| Compound | Symmetry | Case | Functional | Atomic volume [Å^3/atom] | measured |
|---|---|---|---|---|---|
| intermetallic NbNi9Ga2 | P4/mmm | -1% equibiaxial strain in (001) | PET-OMat-S (machine-learned potential) | 11.6 | - |
| GaBPSb | R3m | - | PET-OMAD-S (machine-learned potential) | 18.9 | - |
| ScBP2 | C2/m | - | GGA-PBEsol | 14.4 | - |
| zinc-blende BeO | - | - | PBEsol+D3(BJ) | 6.8 | BeO (P63mc): volume = 6.90 Å³/atom (diffraction) |
| ordered Hf0.5Zr0.5O2 | P-4m2 | -2.25% equibiaxial strain in (001) | GGA-PBE | 11.0 | - |
| cubic perovskite CsCdF3 | - | - | r²SCAN | 18.1 | - |
| Cu | Fm-3m | - | GFN1-xTB (tight binding) | 14.0 | volume = 11.58 Å³/atom (diffraction) |
| intermetallic IrCuAl4 | P4/mmm | - | SevenNet-l3i5 (machine-learned potential) | 17.0 | - |
| tin zirconium titanium oxide (Sn2ZrTiO6) | R3m | - | MACE-MPA-0 (machine-learned potential) | 14.4 | - |
| tin magnesium oxide (SnMgO2) | P4mm | at a pressure of 4 GPa | PBE+D3(BJ) | 15.0 | - |
| NbSnSi4Ge6 | C222 | - | SevenNet-l3i5 (machine-learned potential) | 23.6 | - |
| ruthenium cobalt silicide (Ru3Co5Si8) | Cm | - | GGA-PBE | 12.5 | - |
| In2Ga2P3Sb | Amm2 | -1.6% uniaxial deformation along [100] | LDA | 24.3 | - |
| B2 TiRu | Pm-3m | at a pressure of 4 GPa | GGA-PBEsol | 13.9 | TiRu (Pm-3m) at ambient pressure: volume = 14.42 Å³/atom (diffraction) |
| Ge2InSbTe5 | P3m1 | - | r2SCAN+rVV10 | 29.7 | - |
| LaTiSc2O6 | P-3m1 | - | GGA-PBEsol | 13.1 | - |